| crystal | space group | method | remark | result | lab value |
|---|---|---|---|---|---|
| MgZn3Se4 | P-43m | r2SCAN+D4 | doubtful: it includes the strain energy of another functional's geometry | enthalpy of formation -1.0 eV per atom | - |
| YGe2TaO8 | I-4m2 | r2SCAN+D3(BJ) | - | enthalpy of formation -2.6 eV per atom | - |
| YLa3S4 | Cmmm, #65 | GGA-PBEsol | - | enthalpy of formation -2.2 eV per atom | - |
| SrMgAlNbO6 | F-43m | AM05 | doubtful | mh* (harmonic average over directions) 1.277 m0 | - |
| cubic SrCl2 | - | MACE-MPA-0+D3(BJ) (machine-learned potential) | - | average volume per atom 28 Å³ per atom | volume = 28.30 Å³/atom (diffraction) |
| AlGa3N3P | R3m, #160 | GGA-PBEsol | - | min. optical phonon freq. at Γ (imag. as negative) 149.2 cm⁻¹; directionally averaged lattice thermal conductivity κL at 300 K 43.92 W/(m·K); lattice thermal conductivity perpendicular to the c axis at 300 K 43.37 W/(m·K); κL along the c axis at 300 K 45.03 W/(m·K); Tr(κL)/3 at 300 K with zero isotopic mass variance 45.42 W/(m·K) | - |
| HBr phase III | - | PET-MAD-S 1.6+D3(BJ) (machine-learned potential) | - | min. optical phonon freq. at Γ (imag. as negative) 39.70 cm⁻¹ | - |
| CdSrO2 | Pnma, #62 | r²SCAN | - | unit cell dimension a 5.973 angstrom; b 3.459 angstrom; c lattice constant 11.71 angstrom; volumetric mass density 6.372 g/cm^3; mean nearest-neighbour distance 2.318 angstrom | - |
| Al3InN2As2 | P3m1, #156 | PET-OMAD-S (machine-learned potential) | - | arithmetic mean of the Voigt and Reuss shear moduli 28.12 GPa; polycrystalline Young's modulus (Hill) 76.73 GPa; C11 127.5 GPa; C12 79.35 GPa; C13 63.07 GPa; C33 187.1 GPa | - |
| Mg5S3SeTe | Imm2, #44 | r2SCAN+D3(BJ)-ATM | - | calculated direct gap Eg,dir 2.527 eV | - |
| Hf3GaN2 | Immm | vdW-DF3-opt2 | doubtful: it includes the strain energy of another functional's geometry | enthalpy of formation -1.2 eV per atom | - |
| Zr2CN | Pmma, #51 | GGA-PBEsol | - | enthalpy of formation -1.3 eV per atom | - |